Relaxed structures from a DFT study of interstitial Fe in Pb2ZrTiO6 (R3m)

They can include metastable forms and reference structures, such as a clean host or a free molecule. Learned potentials proposed many of the starting structures, and made any amorphous part.

A periodic cell (FeO36Pb12Ti6Zr6, charge +5, net moment 3 μB), relaxed in HSE06 with forces of up to 0.13 eV/Å left:
61
Lattice="5.7339 -6.621 -4.7477 -2.867 8.2762 -4.7477 5.7339 6.621 4.7477" pbc="T T T"
O 4.282 2.423 -7.503
Ti 2.769 1.667 -6.23
O 5.981 -1.676 -5.322
O 4.235 0.742 -5.278
O 1.401 5.645 -5.31
O 4.362 5.747 -5.301
O 7.15 5.727 -5.283
O 2.772 3.166 -5.181
Pb 5.694 3.271 -4.817
Zr 2.954 4.92 -4.09
Zr 5.67 -0.008 -3.907
Zr 8.512 4.901 -3.817
O 7.454 -0.753 -2.919
O 5.896 1.712 -2.921
O 4.353 3.931 -2.901
O 8.657 6.725 -2.927
Pb -0.538 6.95 -2.867
O 4.332 -1.006 -2.816
O 0.111 1.84 -2.837
O 1.548 9.058 -2.841
O 7.243 9.051 -2.826
O 7.051 4.143 -2.681
O 1.478 4.226 -2.673
O 2.747 6.471 -2.683
O 4.273 8.88 -2.683
Pb 5.402 -3.302 -2.647
Pb 8.382 1.625 -2.477
Pb 2.855 1.856 -2.485
Pb 5.612 6.633 -2.39
Fe 1.523 5.672 -1.633
Ti 2.824 8.408 -1.564
Ti 2.821 -1.662 -1.488
Ti -0.122 3.192 -1.52
Ti 5.695 3.29 -1.503
Ti 8.602 -1.641 -1.389
O 1.437 7.213 -0.672
O 4.321 2.236 -0.635
O 1.416 2.395 -0.561
O 7.144 7.264 -0.621
O 8.68 -0.048 -0.475
O 7.085 2.398 -0.497
O 4.345 12.309 -0.517
O 2.923 -0.16 -0.393
O 10.08 2.501 -0.437
O 5.428 4.802 -0.394
O 4.185 7.238 -0.413
O 2.787 9.786 -0.398
Pb 5.459 0.142 -0.163
Pb 5.604 10.182 -0.154
Pb 11.244 0.042 -0.099
Pb 8.557 5.015 -0.06
Pb 3.262 5.215 0.308
Zr 2.772 1.744 0.816
Zr 8.482 1.613 0.905
Zr 5.851 6.766 0.936
O 3.068 3.536 1.731
O 8.656 3.323 1.926
O 7.309 5.695 1.895
O 4.395 10.732 1.938
O 4.428 5.767 2.058
Pb 5.67 3.502 2.266

A periodic cell (FeO36Pb12Ti6Zr6, charge +4, net moment 4 μB), relaxed in HSE06 with forces of up to 0.18 eV/Å left:
61
Lattice="5.7339 -6.621 -4.7477 -2.867 8.2762 -4.7477 5.7339 6.621 4.7477" pbc="T T T"
O 4.188 2.384 -7.596
Fe 1.354 4.085 -6.4
Ti 2.935 1.529 -6.278
O 2.637 3.329 -5.366
O 1.339 5.575 -5.366
O 7.103 5.663 -5.324
O 4.299 5.78 -5.305
O 5.645 -1.703 -5.225
O 4.203 0.787 -5.235
Pb 3.102 -1.6 -4.863
Pb 5.792 3.459 -4.829
Zr 5.769 0.091 -3.851
Zr 2.87 4.962 -3.883
Zr 8.566 5.044 -3.872
O 4.198 -0.905 -2.861
O 4.277 3.997 -2.894
O 7.016 4.101 -2.865
O 2.703 6.675 -2.866
O 4.192 8.957 -2.905
Pb 6.273 -2.956 -2.811
O 7.203 -0.91 -2.823
O 5.624 1.742 -2.788
O 1.299 4.081 -2.784
O 8.423 6.778 -2.85
O 1.516 9.077 -2.811
O 7.128 9.25 -2.699
Pb 8.738 1.723 -2.513
Pb 3.057 1.804 -2.494
Pb 0.2 6.549 -2.448
Pb 5.754 6.675 -2.411
Ti 2.781 -1.553 -1.535
Ti 8.681 -1.631 -1.484
Ti 0.054 3.313 -1.453
Ti 5.753 3.323 -1.521
Ti 2.851 8.285 -1.494
O 4.215 2.524 -0.562
O 9.957 2.485 -0.567
O 5.577 4.966 -0.583
O 7.149 7.39 -0.553
O 1.396 7.458 -0.555
O 2.849 -0.059 -0.505
O 8.638 -0.054 -0.525
O 1.301 2.418 -0.454
O 7.063 2.496 -0.5
O 4.256 7.458 -0.513
O 2.918 9.897 -0.506
O 4.229 12.482 -0.536
Pb 0.14 0.108 -0.098
Pb 3.093 4.973 -0.141
Pb 5.756 -0.029 -0.037
Pb 5.376 9.725 0.168
Zr 8.478 1.607 0.694
Zr 2.922 1.603 0.886
Zr 5.813 6.545 0.858
O 2.775 3.381 1.871
O 7.238 5.589 1.901
O 4.242 5.662 1.898
O 5.578 8.307 1.907
O 4.269 10.671 1.911
O 8.687 3.202 2.07
Pb 5.754 3.318 2.324

A periodic cell (FeO36Pb12Ti6Zr6, charge +3, net moment 3 μB), relaxed in HSE06 with forces of up to 0.15 eV/Å left:
61
Lattice="5.7339 -6.621 -4.7477 -2.867 8.2762 -4.7477 5.7339 6.621 4.7477" pbc="T T T"
O 4.208 2.411 -7.618
Fe 1.404 4.113 -6.422
Ti 2.959 1.574 -6.296
O 2.686 3.332 -5.365
O 1.378 5.615 -5.374
O 4.225 0.811 -5.259
O 7.141 5.708 -5.33
O 4.359 5.811 -5.279
O 5.656 -1.701 -5.235
Pb 3.155 -1.613 -4.883
Pb 5.841 3.463 -4.848
Zr 5.797 0.096 -3.868
Zr 2.895 4.963 -3.919
Zr 8.599 5.058 -3.876
Pb 6.279 -2.974 -3.022
O 4.219 -0.86 -2.876
O 4.275 4.002 -2.88
O 7.003 4.168 -2.877
O 2.712 6.678 -2.897
O 8.438 6.791 -2.86
O 4.197 8.973 -2.894
O 7.262 -0.855 -2.835
O 5.667 1.776 -2.839
O 1.3 4.102 -2.805
O 1.515 9.045 -2.84
O 7.156 9.245 -2.728
Pb 8.777 1.683 -2.491
Pb 3.103 1.801 -2.514
Pb 0.22 6.58 -2.491
Pb 5.812 6.669 -2.427
Ti 2.817 -1.566 -1.536
Ti 8.652 -1.636 -1.48
Ti 0.081 3.326 -1.533
Ti 5.782 3.338 -1.531
Ti 2.854 8.298 -1.513
O 4.278 2.48 -0.581
O 9.994 2.474 -0.556
O 5.604 4.966 -0.577
O 1.399 7.439 -0.594
O 7.159 7.41 -0.565
O 2.879 -0.067 -0.512
O 8.67 -0.028 -0.537
O 1.337 2.441 -0.478
O 7.111 2.509 -0.538
O 4.236 7.43 -0.521
O 2.85 9.886 -0.505
O 4.265 12.445 -0.545
Pb 3.133 5.065 -0.153
Pb 0.114 0.168 -0.112
Pb 5.765 -0.03 -0.048
Pb 5.337 9.722 0.087
Zr 8.499 1.627 0.723
Zr 2.947 1.625 0.858
Zr 5.856 6.579 0.86
O 2.86 3.383 1.873
O 7.249 5.593 1.908
O 4.288 5.681 1.876
O 5.622 8.305 1.943
O 8.72 3.243 2.029
O 4.264 10.696 1.953
Pb 5.728 3.416 2.309

A periodic cell (FeO36Pb12Ti6Zr6, charge +2, net moment 2 μB), relaxed in HSE06 with forces of up to 0.16 eV/Å left:
61
Lattice="5.7339 -6.621 -4.7477 -2.867 8.2762 -4.7477 5.7339 6.621 4.7477" pbc="T T T"
O 4.217 2.416 -7.627
Fe 1.384 4.109 -6.424
Ti 2.946 1.612 -6.286
O 4.233 0.804 -5.268
O 2.734 3.285 -5.335
O 1.36 5.697 -5.349
O 7.125 5.716 -5.322
O 4.339 5.788 -5.305
O 5.647 -1.7 -5.237
Pb 3.1 -1.551 -4.865
Pb 5.778 3.505 -4.844
Zr 2.858 4.952 -3.953
Zr 5.8 0.093 -3.888
Zr 8.589 5.05 -3.874
Pb 6.258 -3.005 -2.97
O 4.196 -0.837 -2.88
O 4.272 4.007 -2.901
O 7.007 4.143 -2.876
O 2.745 6.676 -2.898
O 8.477 6.764 -2.859
O 4.204 8.988 -2.902
O 7.225 -0.87 -2.832
O 5.652 1.764 -2.837
O 1.291 4.116 -2.806
O 1.51 9.032 -2.828
O 7.155 9.138 -2.731
Pb 8.759 1.692 -2.454
Pb 3.107 1.798 -2.532
Pb 0.223 6.596 -2.497
Pb 5.814 6.714 -2.429
Ti 2.86 -1.579 -1.536
Ti 8.67 -1.622 -1.498
Ti 0.079 3.328 -1.516
Ti 5.798 3.328 -1.524
Ti 2.861 8.295 -1.53
O 4.266 2.496 -0.585
O 10 2.465 -0.554
O 5.595 4.951 -0.563
O 1.424 7.425 -0.588
O 7.179 7.366 -0.553
O 2.824 -0.044 -0.523
O 8.595 -0.029 -0.543
O 1.339 2.463 -0.476
O 7.114 2.494 -0.545
O 4.266 7.445 -0.539
O 2.889 9.891 -0.529
O 4.246 12.458 -0.538
Pb 3.13 5.023 -0.173
Pb 5.872 -0.05 -0.07
Pb 0.177 0.102 -0.097
Pb 5.358 9.735 0.085
Zr 8.585 1.659 0.774
Zr 2.971 1.622 0.851
Zr 5.836 6.581 0.871
O 2.843 3.39 1.857
O 7.222 5.611 1.907
O 4.242 5.707 1.879
O 5.63 8.315 1.935
O 4.26 10.681 1.944
O 8.63 3.296 2.015
Pb 5.823 3.389 2.324

A periodic cell (FeO36Pb12Ti6Zr6, charge +2, net moment 4 μB), relaxed in HSE06 with forces of up to 0.16 eV/Å left:
61
Lattice="5.7339 -6.621 -4.7477 -2.867 8.2762 -4.7477 5.7339 6.621 4.7477" pbc="T T T"
O 4.22 2.414 -7.608
Fe 1.393 4.107 -6.41
Ti 2.966 1.595 -6.27
O 4.249 0.789 -5.278
O 2.776 3.26 -5.289
O 1.359 5.746 -5.306
O 7.133 5.73 -5.318
O 4.341 5.788 -5.297
O 5.64 -1.71 -5.225
Pb 3.097 -1.604 -4.839
Pb 5.772 3.491 -4.842
Zr 5.789 0.094 -3.889
Zr 2.875 4.962 -3.921
Zr 8.586 5.05 -3.869
Pb 6.291 -2.986 -2.994
O 4.194 -0.839 -2.866
O 5.644 1.772 -2.851
O 4.283 4.025 -2.876
O 7.01 4.14 -2.876
O 2.758 6.678 -2.876
O 4.194 8.982 -2.905
O 7.226 -0.871 -2.841
O 1.301 4.11 -2.786
O 8.499 6.756 -2.845
O 1.508 9.02 -2.837
O 7.153 9.114 -2.807
Pb 8.76 1.688 -2.479
Pb 3.103 1.798 -2.547
Pb 0.222 6.593 -2.518
Pb 5.834 6.745 -2.432
Ti 2.853 -1.56 -1.519
Ti 8.677 -1.634 -1.502
Ti 0.073 3.326 -1.51
Ti 5.785 3.336 -1.534
Ti 2.858 8.297 -1.527
O 8.589 -0.03 -0.572
O 4.259 2.495 -0.585
O 7.103 2.488 -0.568
O 9.982 2.463 -0.571
O 5.607 4.951 -0.554
O 1.421 7.425 -0.587
O 7.174 7.381 -0.556
O 2.82 -0.028 -0.528
O 1.326 2.463 -0.459
O 4.266 7.449 -0.537
O 2.888 9.895 -0.533
O 4.254 12.445 -0.544
Pb 3.149 5.042 -0.173
Pb 5.83 -0.077 -0.078
Pb 0.129 0.131 -0.062
Pb 5.341 9.727 0.107
Zr 8.538 1.634 0.737
Zr 2.969 1.623 0.85
Zr 5.839 6.582 0.871
O 8.608 3.302 1.945
O 2.845 3.387 1.865
O 7.223 5.628 1.92
O 4.24 5.711 1.876
O 5.635 8.318 1.933
O 4.27 10.681 1.935
Pb 5.857 3.398 2.312

A periodic cell (FeO36Pb12Ti6Zr6, net moment 2 μB), relaxed in HSE06 with forces of up to 0.12 eV/Å left:
61
Lattice="5.7339 -6.621 -4.7477 -2.867 8.2762 -4.7477 5.7339 6.621 4.7477" pbc="T T T"
O 4.286 2.366 -7.618
Ti 2.787 1.619 -6.315
Fe 1.505 4.028 -6.34
O 4.333 0.716 -5.287
O 4.383 5.829 -5.251
O 7.177 5.779 -5.319
O 2.888 3.333 -5.19
O 1.403 5.944 -5.193
O 5.618 -1.764 -5.143
Pb 3.069 -1.5 -4.858
Pb 5.568 3.469 -4.797
Pb 2.958 8.155 -4.808
Zr 5.776 0.101 -3.895
Zr 2.757 4.944 -3.851
Zr 8.544 4.979 -3.865
Pb 6.206 -3.012 -3.028
O 4.171 -0.778 -2.855
O 5.599 1.797 -2.852
O 4.357 4.164 -2.87
O 2.983 6.72 -2.865
O 8.689 6.654 -2.854
O 1.505 8.974 -2.87
O 7.199 9.002 -2.932
O 4.219 9.055 -2.871
O 7.224 -0.866 -2.823
O 7.034 4.1 -2.846
O 1.349 4.097 -2.693
Pb 3.055 1.64 -2.494
Pb 5.544 6.613 -2.471
Pb -0.213 6.736 -2.494
Pb 8.762 1.64 -2.45
Ti 2.879 -1.628 -1.475
Ti 8.632 -1.643 -1.464
Ti 0.033 3.33 -1.534
Ti 5.777 3.326 -1.503
Ti 2.779 8.269 -1.538
O 2.788 0.032 -0.596
O 8.56 0.002 -0.573
O 9.973 2.43 -0.588
O 4.235 2.511 -0.598
O 1.454 7.408 -0.56
O 2.882 9.897 -0.577
O 4.31 12.387 -0.551
O 7.095 2.508 -0.529
O 5.587 4.949 -0.541
O 4.278 7.445 -0.549
O 7.183 7.36 -0.503
O 1.284 2.452 -0.393
Pb 0.077 0.139 -0.065
Pb 3.073 5.047 -0.109
Pb 5.327 9.698 -0.018
Zr 2.946 1.635 0.841
Zr 8.564 1.654 0.805
Zr 5.822 6.58 0.882
O 2.862 3.382 1.893
O 7.203 5.592 1.904
O 4.208 5.749 1.872
O 4.327 10.69 1.947
O 8.73 3.316 2.031
O 5.687 8.31 1.959
Pb 5.833 3.397 2.335

A periodic cell (FeO36Pb12Ti6Zr6, charge +2, net moment 4 μB), relaxed in HSE06 with forces of up to 0.25 eV/Å left:
61
Lattice="5.7339 -6.621 -4.7477 -2.867 8.2762 -4.7477 5.7339 6.621 4.7477" pbc="T T T"
O 4.211 2.419 -7.597
Fe 1.397 4.108 -6.404
Ti 2.961 1.587 -6.249
O 4.249 0.796 -5.264
O 2.771 3.259 -5.273
O 1.36 5.749 -5.291
O 7.14 5.736 -5.314
O 4.35 5.795 -5.266
O 5.628 -1.719 -5.205
Pb 3.089 -1.652 -4.809
Pb 5.771 3.469 -4.82
Pb 2.916 8.19 -4.803
Zr 5.774 0.083 -3.872
Zr 2.868 4.949 -3.903
Zr 8.575 5.048 -3.851
Pb 6.271 -2.993 -3.014
O 4.185 -0.825 -2.856
O 4.279 4.022 -2.855
O 6.998 4.151 -2.867
O 2.747 6.676 -2.87
O 4.186 8.979 -2.888
O 7.22 -0.874 -2.827
O 5.64 1.775 -2.85
O 1.295 4.124 -2.768
O 8.491 6.757 -2.834
O 1.5 9.02 -2.826
O 7.15 9.114 -2.812
Pb 8.737 1.645 -2.457
Pb 3.091 1.776 -2.517
Pb 0.198 6.565 -2.494
Pb 5.829 6.734 -2.42
Ti 2.832 -1.569 -1.488
Ti 8.651 -1.648 -1.478
Ti 0.061 3.317 -1.517
Ti 5.767 3.338 -1.515
Ti 2.837 8.285 -1.515
O 8.599 -0.025 -0.564
O 4.259 2.485 -0.573
O 7.098 2.484 -0.563
O 9.978 2.456 -0.57
O 1.413 7.414 -0.577
O 2.837 -0.032 -0.509
O 5.603 4.948 -0.539
O 4.25 7.444 -0.523
O 7.165 7.387 -0.547
O 2.868 9.882 -0.509
O 4.263 12.424 -0.533
O 1.315 2.461 -0.443
Pb 3.132 5.055 -0.155
Pb 0.066 0.159 -0.031
Pb 5.322 9.727 0.076
Zr 8.505 1.63 0.752
Zr 2.949 1.619 0.868
Zr 5.841 6.581 0.887
O 8.62 3.31 1.939
O 2.839 3.391 1.879
O 7.214 5.625 1.941
O 4.237 5.717 1.879
O 5.634 8.328 1.935
O 4.275 10.69 1.942
Pb 5.815 3.411 2.334

A periodic cell (FeO36Pb12Ti6Zr6), relaxed in HSE06 with forces of up to 0.13 eV/Å left:
61
Lattice="5.7339 -6.621 -4.7477 -2.867 8.2762 -4.7477 5.7339 6.621 4.7477" pbc="T T T"
O 4.238 2.455 -7.602
Fe 1.427 4.076 -6.365
Ti 2.785 1.685 -6.268
O 4.261 0.739 -5.328
O 1.369 5.795 -5.268
O 4.348 5.792 -5.336
O 7.157 5.781 -5.292
O 5.645 -1.697 -5.233
O 2.87 3.231 -5.212
Pb 3.009 -1.478 -4.855
Pb 5.649 3.443 -4.769
Zr 5.766 0.07 -3.877
Zr 2.752 4.931 -3.928
Zr 8.56 4.984 -3.846
Pb 6.125 -3.077 -2.92
O 4.193 -0.817 -2.862
O 5.619 1.799 -2.886
O 4.364 4.157 -2.9
O 2.949 6.712 -2.906
O 8.661 6.726 -2.885
O 1.534 9.009 -2.874
O 4.233 9.058 -2.882
O 7.265 -0.766 -2.815
O 7.054 4.1 -2.832
O 7.226 9.047 -2.754
O 1.361 4.1 -2.739
Pb 3.005 1.682 -2.463
Pb 5.512 6.566 -2.462
Pb 8.736 1.611 -2.412
Pb -0.162 6.584 -2.442
Ti 2.867 -1.675 -1.511
Ti 8.642 -1.637 -1.459
Ti 0.045 3.312 -1.529
Ti 5.773 3.314 -1.489
Ti 2.776 8.255 -1.537
O 2.77 -0.011 -0.564
O 4.256 2.482 -0.606
O 10.014 2.454 -0.552
O 1.43 7.417 -0.581
O 4.269 7.436 -0.573
O 2.857 9.905 -0.583
O 4.265 12.421 -0.558
O 8.592 -0.017 -0.507
O 1.348 2.474 -0.463
O 7.107 2.466 -0.531
O 5.61 4.933 -0.54
O 7.201 7.364 -0.531
Pb 0.184 0.029 -0.078
Pb 2.994 4.996 -0.058
Pb 5.374 9.739 -0.069
Pb 5.884 -0.016 -0.039
Zr 2.935 1.627 0.866
Zr 8.639 1.685 0.871
Zr 5.789 6.597 0.884
O 2.947 3.404 1.871
O 7.212 5.651 1.887
O 4.215 5.784 1.903
O 8.643 3.368 2.007
O 5.708 8.327 1.951
O 4.35 10.768 1.953
Pb 5.776 3.336 2.33

A periodic cell (FeO36Pb12Ti6Zr6, net moment 2 μB), relaxed in HSE06 with forces of up to 0.12 eV/Å left:
61
Lattice="5.7339 -6.621 -4.7477 -2.867 8.2762 -4.7477 5.7339 6.621 4.7477" pbc="T T T"
O 4.269 2.387 -7.621
Ti 2.811 1.618 -6.319
Fe 1.508 4.038 -6.332
O 4.336 0.726 -5.289
O 4.371 5.832 -5.264
O 7.176 5.79 -5.314
O 5.648 -1.745 -5.187
O 2.911 3.329 -5.195
O 1.394 5.912 -5.205
Pb 3.04 -1.537 -4.805
Pb 5.509 3.458 -4.819
Pb 2.962 8.18 -4.801
Zr 5.755 0.108 -3.881
Zr 2.76 4.962 -3.853
Zr 8.524 4.953 -3.87
Pb 6.191 -2.994 -2.999
O 4.206 -0.831 -2.864
O 4.34 4.133 -2.867
O 2.929 6.727 -2.856
O 8.693 6.664 -2.888
O 1.525 9.021 -2.853
O 4.238 9.035 -2.891
O 7.198 8.985 -2.941
O 7.223 -0.85 -2.822
O 5.603 1.798 -2.846
O 7.039 4.108 -2.823
O 1.359 4.077 -2.722
Pb 8.732 1.623 -2.455
Pb 3.019 1.726 -2.463
Pb -0.229 6.615 -2.475
Pb 5.614 6.67 -2.43
Ti 2.877 -1.611 -1.458
Ti 8.641 -1.648 -1.469
Ti 0.036 3.317 -1.514
Ti 5.772 3.337 -1.504
Ti 2.763 8.251 -1.536
O 2.826 0.025 -0.585
O 8.591 0.007 -0.594
O 4.225 2.521 -0.591
O 9.98 2.458 -0.6
O 4.28 7.445 -0.553
O 2.9 9.912 -0.576
O 4.306 12.409 -0.563
O 7.094 2.487 -0.541
O 5.594 4.946 -0.539
O 7.158 7.348 -0.539
O 1.464 7.419 -0.541
O 1.311 2.458 -0.43
Pb 3.065 5.047 -0.104
Pb 0.053 0.08 -0.032
Pb 5.335 9.708 -0.001
Zr 8.567 1.657 0.8
Zr 2.937 1.633 0.866
Zr 5.818 6.577 0.891
O 2.852 3.386 1.901
O 7.229 5.612 1.892
O 4.208 5.747 1.868
O 5.678 8.315 1.937
O 4.346 10.732 1.925
O 8.713 3.306 2.008
Pb 5.851 3.358 2.336

A periodic cell (FeO36Pb12Ti6Zr6, charge +1, net moment 1 μB), relaxed in HSE06 with forces of up to 0.12 eV/Å left:
61
Lattice="5.7339 -6.621 -4.7477 -2.867 8.2762 -4.7477 5.7339 6.621 4.7477" pbc="T T T"
O 4.249 2.428 -7.613
Fe 1.41 4.09 -6.404
Ti 2.824 1.626 -6.268
O 4.256 0.776 -5.312
O 2.784 3.269 -5.297
O 1.371 5.779 -5.296
O 4.354 5.782 -5.312
O 7.155 5.766 -5.306
O 5.629 -1.703 -5.228
Pb 3.055 -1.542 -4.839
Pb 5.671 3.473 -4.782
Zr 5.768 0.085 -3.869
Zr 2.765 4.948 -3.924
Zr 8.554 5.006 -3.843
Pb 6.21 -3.038 -2.969
O 4.188 -0.823 -2.872
O 4.294 4.065 -2.905
O 2.908 6.69 -2.884
O 8.627 6.73 -2.858
O 1.533 9.004 -2.858
O 4.236 9.02 -2.875
O 7.231 -0.833 -2.824
O 5.639 1.785 -2.848
O 1.318 4.09 -2.772
O 7.007 4.131 -2.844
O 7.223 9.05 -2.767
Pb 3.056 1.773 -2.489
Pb 8.774 1.607 -2.427
Pb -0.08 6.627 -2.443
Pb 5.582 6.639 -2.443
Ti 2.863 -1.625 -1.493
Ti 8.641 -1.644 -1.465
Ti 0.05 3.319 -1.525
Ti 5.794 3.315 -1.491
Ti 2.791 8.264 -1.524
O 4.26 2.49 -0.587
O 5.586 4.95 -0.554
O 1.42 7.412 -0.583
O 4.264 7.434 -0.553
O 2.798 -0.021 -0.546
O 8.586 -0.014 -0.536
O 1.34 2.47 -0.466
O 7.107 2.493 -0.51
O 10.008 2.453 -0.542
O 7.191 7.369 -0.539
O 2.87 9.89 -0.547
O 4.271 12.412 -0.541
Pb 0.167 0.084 -0.062
Pb 3.072 5.024 -0.111
Pb 5.873 -0.036 -0.039
Pb 5.327 9.743 0.001
Zr 8.617 1.658 0.849
Zr 2.952 1.625 0.865
Zr 5.811 6.586 0.891
O 2.893 3.402 1.869
O 7.204 5.614 1.904
O 4.213 5.762 1.889
O 8.67 3.332 2.021
O 5.655 8.315 1.953
O 4.305 10.726 1.955
Pb 5.804 3.379 2.339

A periodic cell (FeO36Pb12Ti6Zr6, charge +1, net moment 3 μB), relaxed in HSE06 with forces of up to 0.11 eV/Å left:
61
Lattice="5.7339 -6.621 -4.7477 -2.867 8.2762 -4.7477 5.7339 6.621 4.7477" pbc="T T T"
O 4.249 2.427 -7.615
Fe 1.413 4.074 -6.373
Ti 2.824 1.637 -6.258
O 4.273 0.757 -5.32
O 4.356 5.788 -5.308
O 7.155 5.768 -5.308
O 5.627 -1.71 -5.231
O 2.886 3.23 -5.216
O 1.384 5.848 -5.243
Pb 3.045 -1.574 -4.818
Pb 5.633 3.458 -4.787
Pb 2.982 8.215 -4.786
Zr 5.749 0.091 -3.884
Zr 2.779 4.947 -3.907
Zr 8.54 5.012 -3.847
Pb 6.258 -3.005 -2.993
O 4.192 -0.834 -2.871
O 5.634 1.784 -2.853
O 4.306 4.081 -2.876
O 2.931 6.691 -2.865
O 1.534 9.008 -2.856
O 4.242 9.02 -2.877
O 7.216 -0.857 -2.845
O 1.324 4.085 -2.769
O 7.008 4.13 -2.844
O 8.654 6.71 -2.845
O 7.219 9.011 -2.813
Pb 3.055 1.772 -2.502
Pb -0.095 6.645 -2.458
Pb 8.744 1.611 -2.421
Pb 5.597 6.658 -2.438
Ti 2.869 -1.623 -1.494
Ti 8.651 -1.644 -1.471
Ti 0.053 3.322 -1.518
Ti 5.79 3.32 -1.498
Ti 2.787 8.263 -1.529
O 2.794 -0.003 -0.553
O 8.572 -0.013 -0.562
O 4.255 2.499 -0.588
O 9.998 2.455 -0.551
O 1.422 7.415 -0.583
O 1.336 2.475 -0.462
O 7.107 2.485 -0.535
O 5.596 4.953 -0.542
O 4.269 7.446 -0.543
O 7.186 7.388 -0.542
O 2.892 9.891 -0.544
O 4.28 12.416 -0.544
Pb 3.092 5.032 -0.13
Pb 0.155 0.072 -0.048
Pb 5.275 9.708 0.053
Zr 8.603 1.661 0.826
Zr 2.955 1.614 0.854
Zr 5.814 6.583 0.888
O 2.865 3.397 1.865
O 7.202 5.654 1.92
O 4.212 5.751 1.878
O 5.636 8.321 1.946
O 4.297 10.708 1.941
O 8.598 3.36 1.965
Pb 5.85 3.378 2.334

A periodic cell (FeO36Pb12Ti6Zr6, charge +3, net moment 5 μB), relaxed in HSE06 with forces of up to 0.14 eV/Å left:
61
Lattice="5.7339 -6.621 -4.7477 -2.867 8.2762 -4.7477 5.7339 6.621 4.7477" pbc="T T T"
O 4.232 2.383 -7.604
Fe 1.366 4.083 -6.425
Ti 2.965 1.561 -6.269
O 4.255 0.787 -5.275
O 2.738 3.28 -5.336
O 1.359 5.695 -5.341
O 7.139 5.702 -5.337
O 4.34 5.786 -5.304
O 5.663 -1.724 -5.195
Pb 3.09 -1.612 -4.819
Pb 5.781 3.49 -4.846
Zr 5.779 0.1 -3.884
Zr 2.868 4.955 -3.904
Zr 8.583 5.059 -3.877
Pb 6.29 -2.959 -2.885
O 4.193 -0.845 -2.872
O 4.307 4.023 -2.896
O 7.032 4.114 -2.888
O 2.756 6.679 -2.88
O 8.483 6.762 -2.853
O 4.199 8.972 -2.923
O 7.207 -0.917 -2.842
O 5.636 1.757 -2.823
O 1.313 4.092 -2.779
O 1.514 9.038 -2.825
O 7.156 9.154 -2.812
Pb 8.744 1.731 -2.512
Pb 3.103 1.789 -2.529
Pb 0.231 6.636 -2.496
Pb 5.818 6.733 -2.435
Ti 8.691 -1.626 -1.495
Ti 2.829 -1.549 -1.516
Ti 0.072 3.336 -1.466
Ti 5.77 3.343 -1.536
Ti 2.885 8.303 -1.514
O 8.615 -0.03 -0.578
O 4.24 2.534 -0.573
O 7.094 2.495 -0.561
O 9.975 2.467 -0.601
O 5.613 4.969 -0.586
O 1.437 7.44 -0.569
O 7.188 7.384 -0.559
O 4.264 12.465 -0.552
O 2.87 -0.028 -0.528
O 4.294 7.469 -0.544
O 2.954 9.895 -0.524
O 1.309 2.443 -0.439
Pb 3.134 5.016 -0.177
Pb 5.789 -0.076 -0.072
Pb 0.099 0.172 -0.046
Pb 5.391 9.759 0.162
Zr 8.5 1.628 0.7
Zr 2.951 1.613 0.862
Zr 5.831 6.572 0.857
O 2.783 3.398 1.853
O 7.233 5.621 1.904
O 4.245 5.684 1.868
O 5.613 8.337 1.881
O 4.298 10.678 1.895
O 8.635 3.273 1.961
Pb 5.847 3.396 2.31

A periodic cell (FeO36Pb12Ti6Zr6, charge +6, net moment 4 μB), relaxed in HSE06 with forces of up to 0.14 eV/Å left:
61
Lattice="5.7339 -6.621 -4.7477 -2.867 8.2762 -4.7477 5.7339 6.621 4.7477" pbc="T T T"
O 2.951 0.272 -7.628
O 4.114 2.833 -7.548
Fe 1.298 4.139 -6.424
Ti 2.867 1.531 -6.22
O 1.403 5.65 -5.458
O 5.443 -1.593 -5.351
O 2.527 3.347 -5.362
O 4.345 5.576 -5.435
O 7.232 5.915 -5.307
O 4.281 1.019 -5.226
Pb 2.935 -1.639 -4.869
Pb 5.862 3.312 -4.829
Zr 5.685 -0.003 -3.884
Zr 2.861 4.908 -3.861
Zr 8.582 5.12 -3.889
O 7.028 -1.283 -2.964
O 4.046 -0.692 -2.858
O 4.311 3.92 -2.943
O 7.042 4.221 -2.865
O 2.974 6.654 -2.891
O 4.129 9.102 -2.944
O 5.858 1.715 -2.85
O 1.266 4.2 -2.771
O 1.488 8.926 -2.814
Pb 6.67 -3.342 -2.687
O 7.09 9.272 -2.695
Pb 3.082 1.694 -2.628
Pb 8.612 1.801 -2.584
Pb 0.2 6.549 -2.471
Pb 5.689 6.632 -2.437
Ti 5.776 3.349 -1.557
Ti 8.815 -1.603 -1.539
Ti 2.717 -1.534 -1.546
Ti 2.868 8.301 -1.506
Ti -0.021 3.379 -1.392
O 8.405 -0.058 -0.571
O 4.327 2.416 -0.634
O 10.013 2.436 -0.584
O 5.538 4.999 -0.615
O 1.525 7.32 -0.55
O 2.643 -0.003 -0.502
O 7.161 2.638 -0.541
O 7.255 7.317 -0.525
O 4.389 7.607 -0.536
O 2.844 9.913 -0.527
O 4.326 12.379 -0.544
O 1.295 2.741 -0.221
Pb 2.987 5.014 -0.231
Pb 5.88 -0.159 -0.114
Pb 0.147 0.229 -0.104
Pb 5.428 9.764 0.222
Zr 8.48 1.604 0.671
Zr 3.125 1.605 0.773
Zr 5.749 6.584 0.871
O 3.091 3.37 1.878
O 7.128 5.548 1.918
O 4.085 5.876 1.862
O 5.78 8.358 1.916
O 4.249 10.609 1.868
O 8.725 3.284 1.98
Pb 5.857 3.225 2.283
